| formula | space group | system | method | remark | result | lab value |
|---|---|---|---|---|---|---|
| tetragonal LaMg5Y4 | P4/mmm | -1.5% [100] uniaxial strain | DFT-r2SCAN | - | electronic DOS in a window of about ±0.2 eV centered on the Fermi energy 1.135 states/eV per atom | - |
| tetragonal CdPbSb2 | P-4m2 | at p = 2 GPa | AM05 | doubtful | electronic DOS in a window of about ±0.2 eV centered on the Fermi energy 0.165 states/eV per atom | - |
| orthorhombic NbO4W | Cmmm | under +2.25% shear between [001] and [100] | DFT-PBEsol | doubtful: the average over energy may be far from the value at the Fermi level itself, and can even change the other way | electronic DOS in a window of about ±0.2 eV centered on the Fermi energy 0.473 states/eV per atom | - |
| Ca2Cd2O3S | P4/mmm | - | PBE+D3(BJ) | doubtful | electronic DOS in a window of about ±0.2 eV centered on the Fermi energy 0.011 states/eV per atom | - |
| orthorhombic manganese(IV) oxide | Pnnm | - | DFT-PBE | - | electronic DOS in a window of about ±0.2 eV centered on the Fermi energy 0.197 states/eV per atom; highest spin moment of any atom 2.390 μ_B | MnO2 (P42/mnm): ordered moment 2.34 μB (for Mn) |
| trigonal GaNaOS | P3m1 | - | DFT-PBE | - | electronic DOS in a window of about ±0.2 eV centered on the Fermi energy 0.344 states/eV per atom | - |
| cubic BaO3Ta | Pm-3m | -2% (111) biaxial strain | DFT (LDA) | - | electronic DOS in a window of about ±0.2 eV centered on the Fermi energy 0.213 states/eV per atom; E(ε) − E(0) 10.90 meV atom⁻¹; average of the two in-plane principal stresses (tension taken as positive) -6.453 GPa | - |
| trigonal CMnSV | P3m1 | +1.2% (0001) biaxial strain | DFT-PBEsol | - | electronic DOS in a window of about ±0.2 eV centered on the Fermi energy 0.680 states/eV per atom; near-E_F spin polarization 5.70 %; highest spin moment of any atom 2.071 μ_B; E(ε) − E(0) 2.905 meV atom⁻¹; average of the two in-plane principal stresses (tension taken as positive) 4.247 GPa | - |
| Ta2WGe6 | C222 | -4.5% uniaxial strain along [100] | DFT-PBE | - | electronic DOS in a window of about ±0.2 eV centered on the Fermi energy 0.322 states/eV per atom; E(ε) − E(0) 28.79 meV atom⁻¹; axial stress under uniaxial loading (tensile positive) -13.05 GPa | - |
| rhombohedral Hf4N5Zr | R-3m | +3% (010) biaxial strain | DFT-PBEsol | - | electronic DOS in a window of about ±0.2 eV centered on the Fermi energy 0.307 states/eV per atom; E(ε) − E(0) 32.75 meV atom⁻¹; average of the two in-plane principal stresses (tension taken as positive) 14.79 GPa | - |
| cubic trinickel aluminide | Fm-3m | at p = 3 GPa | DFT-PBEsol | - | electronic DOS in a window of about ±0.2 eV centered on the Fermi energy 0.693 states/eV per atom; Fermi velocity averaged over the Fermi surface 3.161 10⁵ m/s | - |
| Ni | Fm-3m | - | rSCAN | - | electronic DOS in a window of about ±0.2 eV centered on the Fermi energy 1.290 states/eV per atom; Fermi velocity averaged over the Fermi surface 3.416 10⁵ m/s; near-E_F spin polarization -77.66 %; highest spin moment of any atom 0.735 μ_B | ordered moment 0.6 μB (fcc, for Ni, 0 K, neutron diffraction) |
| Mo2ReS3Se3 | - | sheet, -0.75% biaxial strain in its plane | r²SCAN+rVV10 | doubtful: the average over energy may be far from the value at the Fermi level itself, and can even change the other way | electronic DOS in a window of about ±0.2 eV centered on the Fermi energy 0.572 states/eV per atom | - |
| Nb4WC2N3 | P-6m2 | - | DFT-PBE | - | electronic DOS in a window of about ±0.2 eV centered on the Fermi energy 0.357 states/eV per atom | - |
| hexagonal AlMgY | P-62m | - | DFT-PBE | - | electronic DOS in a window of about ±0.2 eV centered on the Fermi energy 0.556 states/eV per atom | - |
| cubic HfO6RuSn2 | Fm-3m | - | DFT-PBEsol | doubtful: the run may have ended in a false, metastable or unconverged electronic or spin state | electronic DOS in a window of about ±0.2 eV centered on the Fermi energy 0.570 states/eV per atom; highest spin moment of any atom 0.000 μ_B | - |
| B11 AuTi | - | - | DFT-PBE | - | electronic DOS in a window of about ±0.2 eV centered on the Fermi energy 0.537 states/eV per atom | - |
| Ni3Fe | R-3m | - | DFT-PBE | - | electronic DOS in a window of about ±0.2 eV centered on the Fermi energy 1.215 states/eV per atom; Fermi velocity averaged over the Fermi surface 2.694 10⁵ m/s; near-E_F spin polarization -70.27 %; highest spin moment of any atom 2.567 μ_B | Ni3Fe (Pm-3m): ordered moment 2.75 μB (for Fe, neutron diffraction) |
| trigonal Ga3N2P | P3m1 | - | RPBE | - | electronic DOS in a window of about ±0.2 eV centered on the Fermi energy 0.071 states/eV per atom | - |
| tetragonal AlMoW | I4mm | same cell size and shape as MoCrAl | DFT-PBEsol | - | electronic DOS in a window of about ±0.2 eV centered on the Fermi energy 0.859 states/eV per atom; Fermi velocity averaged over the Fermi surface 3.178 10⁵ m/s | - |
| hexagonal Cl2MoP2V | P-6m2 | - | r²SCAN+rVV10 | - | electronic DOS in a window of about ±0.2 eV centered on the Fermi energy 0.816 states/eV per atom | - |
| tetragonal NbO6Sr2Zr | P4/mmm | - | BLYP | - | electronic DOS in a window of about ±0.2 eV centered on the Fermi energy 0.274 states/eV per atom | - |
| Pt3NiGe2Si2 | Pm | +1.5% biaxial strain in the (001) plane | DFT-PBEsol | - | electronic DOS in a window of about ±0.2 eV centered on the Fermi energy 0.261 states/eV per atom; E(ε) − E(0) 4.816 meV atom⁻¹; average of the two in-plane principal stresses (tension taken as positive) 3.608 GPa | - |
| trigonal GeSSe | P3m1 | - | DFT (LDA) | - | electronic DOS in a window of about ±0.2 eV centered on the Fermi energy 0.230 states/eV per atom | - |